Al<sub>2</sub>AsB<sub>3</sub>N<sub>4</sub> [Imm2]
functional: GGA-PBEsol
Debye temperature Θ<sub>D</sub> from the average sound velocity: 998.9 K

KBiS2 [P-3m1]
functional: GGA-PBEsol
calculated minimum vertical band gap: 1.672 eV
experimental value: KBiS2 (alloy, Fm-3m): band gap = 1.23 eV (diffuse reflectance)

Be<sub>2</sub>OTe [Cm]
functional: r²SCAN
theoretical density: 4.021 g/cm^3
mean nearest-neighbor separation: 1.771 Å
cell parameter a: 6.183 Å
length of lattice vector b: 10.82 Å
length of lattice vector c: 6.139 Å
interaxial angle β in the conventional cell: 102.7 deg

Ba<sub>2</sub>LiNTe [P4/mmm]
functional: PET-OMAD-S (machine-learned potential)
volume: 26.7 Å^3/atom

HfS<sub>2</sub>SnTe<sub>2</sub> [P3m1], ε_[11-20] = +2%, uniaxial
functional: HISS
electronic DOS in a window of about ±0.2 eV centered on the Fermi energy: 0.081 states/eV per atom

ordered Ga<sub>0.5</sub>Al<sub>0.5</sub>P<sub>0.5</sub>As<sub>0.5</sub> [R3m]
functional: r²SCAN
volume: 21.6 Å^3/atom

ZnCdSi2P3As [P1]
functional: r2SCAN+D4
remark: doubtful: it includes the strain energy of another functional's geometry
ΔE<sub>mix</sub> vs. C2 Zn<sub>2</sub>Si<sub>2</sub>P<sub>3</sub>As and C2 Cd<sub>2</sub>Si<sub>2</sub>P<sub>3</sub>As: 13.17 meV/atom

ScZrCoZn [P4mm], +1.5% shear strain between [001] and [100]
functional: PBEsol+DMFT
largest long-lived d-shell local moment in the paramagnetic state: 0.482 Bohr magnetons
maximum instantaneous local moment of a d shell: 1.504 Bohr magnetons
quasiparticle mass enhancement 1/Z: 1.385

Ti3ZnC [Pm-3m]
functional: GGA-PBEsol
direction-averaged Drude plasma frequency: 3.436 eV
direction-averaged resistivity scaling figure of merit (ρ<sub>0λ</sub>): 13.71 10⁻¹⁶ Ω m²
polycrystalline Poisson's ratio ν (Hill average): 0.213
isotropic aggregate V<sub>P</sub>: 7.753 km/s
transverse sound velocity v<sub>t</sub> of the polycrystalline aggregate: 4.684 km/s
Debye temperature Θ<sub>D</sub> from the average sound velocity: 639.8 K

Al<sub>6</sub>Fe<sub>3</sub>HfTi<sub>2</sub> [Imm2], at the lattice parameters of HfTi<sub>2</sub>Ru<sub>3</sub>Al<sub>6</sub>
functional: PBEsol0
calculated E<sub>g</sub>: 1.48 eV

L12 Pt3Pb [Pm-3m]
functional: WC
lowest optical-branch frequency at the BZ center (negative for an imaginary mode): 76.73 cm^-1

HfVN2 [Pmmn]
functional: PET-OMat-S (machine-learned potential)
remark: not the ground state; without LO-TO splitting
top zone-centre optical mode: 598 cm^-1